First-principles data

| crystal | space group | system | functional | mean atomic volume [Å³/atom] | experimental value |
|---|---|---|---|---|---|
| Cu3PdN | Pm-3m | -1.5% biaxial strain in the (110) plane | GGA-PBEsol | 11.1 | - |
| AlB2N3 | P-6m2, #187 | at a pressure of 2 GPa | PBEsol+D3(BJ) | 9.6 | - |
| AlRu | R-3m, #166 | - | PBE+rVV10L | 14.1 | AlRu (Pm-3m): volume 13.39 Å³/atom (diffraction) |
| Ba2AlPSe6 | P4/mmm, #123 | - | GGA-PBE | 25.9 | - |
| AlGa3P4 | P-43m, #215 | (001) in-plane biaxial strain of -1.5% | GGA-PBEsol | 19.9 | - |
| SnGeSi4O12 | C2 | at 2 GPa | GGA-PBE | 13.2 | - |
| Fe2CoPtB2 | Pma2, #28 | - | GGA-PBEsol | 9.5 | - |
| Ti2SnO6 | C222, #21 | - | GGA-PBE | 21.3 | - |
| InNa3Se2 | Pmmm | - | GGA-PBEsol | 30.9 | - |
| PI3 | R-3, #148 | - | rev-vdW-DF2 | 36.8 | - |
| Pb4CGe3 | Amm2, #38 | - | PET-OMat-S (machine-learned potential) | 29.7 | - |
| CsCl-type IrAl | - | at a pressure of 8 GPa | optB88-vdW | 13.5 | - |
| Cs2TeCl6 | Fm-3m, #225 | at a pressure of 1 GPa | PET-OMAD-S (machine-learned potential) | 29.3 | Cs2TeCl6 (Fm-3m) at ambient pressure: volume 31.69 Å³/atom (diffraction) |
| fcc Ta | - | - | GGA-PBE | 18.8 | Ta (P-421m): volume 18.44 Å³/atom (295 K, diffraction) |
| NaFeAs | P4/nmm, #129 | (001) in-plane biaxial strain of +2.4% | MACE-MPA-0 (machine-learned potential) | 17.2 | - |
| W3MoC4 | Amm2, #38 | +2.25% axial strain in the [100] direction | GGA-PBE | 10.6 | - |